{"formula": "Li2BaS2", "sg": "I4/mmm, tetragonal", "case": "temperature: 300", "xc": "r2SCAN+rVV10", "largest eigenvalue of κ_lat (r2SCAN, phonon BTE, T = 300 K) [W m⁻¹ K⁻¹]": 5.10, "isotropic average of the lattice thermal conductivity tensor at 300 K without isotopic disorder (phonon Boltzmann equation, r2SCAN meta-GGA) [W m⁻¹ K⁻¹]": 4.93, "4ph share of heat-carrying phonon scattering at T = 300 K in vdW-corrected r2SCAN [%]": 15, "cutoff MFP giving half of the total lattice thermal conductivity at 300 K by the BTE with the r2SCAN meta-GGA [nm]": 32.2, "κ_lat along the a axis at 300 K from the phonon Boltzmann equation in r2SCAN [W m⁻¹ K⁻¹]": 5.10, "lattice thermal conductivity along the b axis at 300 K (BTE, r2SCAN) [W m⁻¹ K⁻¹]": 5.10}
{"formula": "BaCdZnSb2", "sg": "Pnma, orthorhombic", "case": "temperature: 300", "xc": "r2SCAN+rVV10", "largest eigenvalue of κ_lat (r2SCAN, phonon BTE, T = 300 K) [W m⁻¹ K⁻¹]": 1.32, "isotropic average of the lattice thermal conductivity tensor at 300 K without isotopic disorder (phonon Boltzmann equation, r2SCAN meta-GGA) [W m⁻¹ K⁻¹]": 0.86, "four-phonon contribution to the total scattering rate of heat-carrying phonons at 300 K (BTE, r2SCAN) [%]": 12.9, "cutoff MFP giving half of the total lattice thermal conductivity at 300 K by the BTE with the r2SCAN meta-GGA [nm]": 7.4, "κ_lat along the a axis at 300 K from the phonon Boltzmann equation in r2SCAN [W m⁻¹ K⁻¹]": 0.49, "lattice thermal conductivity along the b axis at 300 K (BTE, r2SCAN) [W m⁻¹ K⁻¹]": 1.32}
{"formula": "zinc blende ZnO", "case": "temperature: 300, grain: 20", "xc": "r2SCAN", "largest eigenvalue of κ_lat (r2SCAN, phonon BTE, T = 300 K) [W m⁻¹ K⁻¹]": 53.00, "isotropic average of the lattice thermal conductivity tensor at 300 K without isotopic disorder (phonon Boltzmann equation, r2SCAN meta-GGA) [W m⁻¹ K⁻¹]": 59.53, "four-phonon contribution to the total scattering rate of heat-carrying phonons at 300 K (BTE, r2SCAN) [%]": 13.8, "cutoff MFP giving half of the total lattice thermal conductivity at 300 K by the BTE with the r2SCAN meta-GGA [nm]": 122.6, "κ_lat along the a axis at 300 K from the phonon Boltzmann equation in r2SCAN [W m⁻¹ K⁻¹]": 53.00, "lattice thermal conductivity along the b axis at 300 K (BTE, r2SCAN) [W m⁻¹ K⁻¹]": 53.00, "expt.": "ZnO (wurtzite, P63mc): thermal conductivity = 60 W/(m K) (in the basal plane)"}
{"formula": "thortveitite (Sc2Si2O7)", "sg": "C2/m", "case": "temperature: 300", "xc": "r2SCAN", "largest eigenvalue of κ_lat (r2SCAN, phonon BTE, T = 300 K) [W m⁻¹ K⁻¹]": 10.89, "isotropic average of the lattice thermal conductivity tensor at 300 K without isotopic disorder (phonon Boltzmann equation, r2SCAN meta-GGA) [W m⁻¹ K⁻¹]": 10.19, "four-phonon contribution to the total scattering rate of heat-carrying phonons at 300 K (BTE, r2SCAN) [%]": 13.2, "cutoff MFP giving half of the total lattice thermal conductivity at 300 K by the BTE with the r2SCAN meta-GGA [nm]": 46.2, "κ_lat along the a axis at 300 K from the phonon Boltzmann equation in r2SCAN [W m⁻¹ K⁻¹]": 10.36, "lattice thermal conductivity along the b axis at 300 K (BTE, r2SCAN) [W m⁻¹ K⁻¹]": 9.27, "expt.": "thermal conductivity = 9.3 W/(m K) (polycrystal, 295 K, steady-state thermoreflectance)"}